Calculated properties

Task: estimate the rev-vdW-DF2 result for SnGeSe2 (Pmc21) (-0.5% biaxial strain in the (001) plane).
Answer: V/N 25.2 Å^3/atom

Task: estimate the PBE+U result for TlFe5O8 (C2/m, monoclinic).
Answer: V/N 12.1 Å^3/atom

Task: estimate the DFT-PBE result for GaHfP2F (P-6m2, hexagonal).
Answer: V/N 19.4 Å^3/atom

Q: What does DFT (LDA) give for ordered W0.5Mo0.5N (P6_3/mmc, hexagonal)?
A: The V/N is 9.8 Å^3/atom.

Q: What does CHGNet 0.3.0 (machine-learned potential) give for Ni?
A: The V/N is 10.8 Å^3/atom.
In experiments on it, the volume is 10.94 Å³/atom (diffraction).

Q: What does MACE-MPA-0 (machine-learned potential) give for LiIrIn2 (Fm-3m, cubic)?
A: The V/N is 17.5 Å^3/atom.
In the lab, LiIrIn2 (Fm-3m) shows a volume of 16.88 Å³/atom (diffraction).

Q: What does DFT-PBEsol give for mullite-type Bi2Al4O9 (-2% equibiaxial strain in (001))?
A: The V/N is 11.6 Å^3/atom.
In the lab, unstrained Bi2Al4O9 (Pbam) shows a volume of 11.87 Å³/atom (diffraction).

Task: estimate the DFT-r2SCAN result for TaNbC2 (Imma).
Answer: V/N 11.2 Å^3/atom